r²SCAN+D3(BJ) predicts that Te_S in In1 S1 Sb1 (#12) (1/12 substitution) has a unit cell dimension a of 12.39 Å, a b lattice parameter of 4.005 Å, a lattice parameter c of 7.888 Å, an average of the 3 shortest interatomic distances from the doping site of 2.857 Å and a volume change per atom of 1.804 %.
DFT (r2SCAN) gives Ge_Si (site 1 of 4) in C6 Si4 Ta1 Ti1 (#156) (1/16 substitution) a unit cell dimension a of 3.167 Å, a lattice parameter c of 15.90 Å, an average of the 4 shortest interatomic distances from the doping site of 1.987 Å and a volume change per atom of 0.599 %.
hybrid DFT (HSE06) predicts that In_Al in Al2 Mg1 Se4 (#111) (1/8 substitution) has a unit cell dimension a of 5.501 Å, a lattice parameter c of 5.963 Å, an average of the 4 shortest interatomic distances from the doping site of 2.601 Å and a volume change per atom of 1.601 %.
r²SCAN+D3(BJ) predicts that S2 Si1 (#14) has a unit cell dimension a of 6.193 Å, a b lattice parameter of 7.800 Å and a lattice parameter c of 5.842 Å.
DFT (r2SCAN) predicts that C_B in B1 Pt3 (#182) (1/6 substitution) has a unit cell dimension a of 5.054 Å, a lattice parameter c of 4.942 Å, an average of the 6 shortest interatomic distances from the doping site of 2.098 Å and a volume change per atom of -0.205 %.
DFT (r2SCAN) gives S substituting for N (site 1 of 5) in Hf4Cr3C2N5 (R3m) (6.67% S) a unit cell dimension a of 3.180 Å, a lattice parameter c of 53.11 Å, an average of the 6 shortest interatomic distances from the doping site of 2.414 Å and a volume change per atom of 2.886 %.
DFT (r2SCAN) predicts that Ge substituting for P (next to 3 Al and 1 Ga) in GaAl2PSb2 (P3m1) (1 in 6) has a unit cell dimension a of 4.190 Å, a lattice parameter c of 20.71 Å, an average of the 4 shortest interatomic distances from the doping site of 2.497 Å and a volume change per atom of 0.560 %.
Experiment gives Li2 O1 (Fm-3m) a density of 2.013 g/cm³ (given as specific gravity). hybrid DFT (HSE06) gives Li2 O1 (#62) a unit cell dimension a of 5.044 Å, a b lattice parameter of 3.086 Å, a lattice parameter c of 5.812 Å, a density of 2.194 g/cm^3, a mean nearest-neighbour distance of 1.935 Å and a minimum distance between any two atoms of 1.934 Å.
DFT (r2SCAN) gives Sb_Te (site 3 of 4) in Cd5 Mg1 S2 Te4 (#156) (1/12 substitution) a unit cell dimension a of 4.449 Å, a lattice parameter c of 21.99 Å, an average of the 4 shortest interatomic distances from the doping site of 2.761 Å and a volume change per atom of -0.178 %.
rev-vdW-DF2 gives NbW2MoS8 (Pmm2) a unit cell dimension a of 3.211 Å, a b lattice parameter of 12.18 Å and a lattice parameter c of 5.564 Å.
DFT (r2SCAN) predicts that Cu1 Ir2 Zr1 (#123) has a unit cell dimension a of 3.992 Å and a lattice parameter c of 3.773 Å.
DFT (r2SCAN) predicts that Sb2 Sc3 Te1 (#15) has a unit cell dimension a of 7.216 Å, a b lattice parameter of 12.51 Å, a lattice parameter c of 7.209 Å, a density of 5.479 g/cm^3, a mean nearest-neighbour distance of 2.914 Å and a β (conventional cell) of 109.5 °.
As measured, GdTlS2 (R-3m) has a = 4.048, c = 22.4 Å (diffraction). DFT (PBEsol) predicts that GdTlS2 (R-3m) has a unit cell dimension a of 4.008 Å and a lattice parameter c of 22.05 Å.
DFT (r2SCAN) gives Sn_Ga in a sheet of Ga1 In1 S1 Te1 (1/9 substitution) a unit cell dimension a of 3.981 Å, a vertical height h between the lowest and highest atoms of 5.254 Å, an average of the 4 shortest interatomic distances from the doping site of 2.854 Å and a change in the in-plane area per atom of 0.670 %.
DFT (PBEsol) gives P_Ge in Cu2 Ge1 O4 (#70) (1/4 substitution) (remark: not the ground state) a unit cell dimension a of 7.822 Å, a b lattice parameter of 7.817 Å, a lattice parameter c of 9.930 Å, an average of the 4 shortest interatomic distances from the doping site of 1.560 Å and a volume change per atom of -1.065 %.
DFT (r2SCAN) gives Na substituting for Sn in Sn6SiO8 (I-4m2) (1 in 12) a unit cell dimension a of 7.304 Å, a lattice parameter c of 10.07 Å, an average of the 2 shortest interatomic distances from the doping site of 2.231 Å and a volume change per atom of -3.289 %.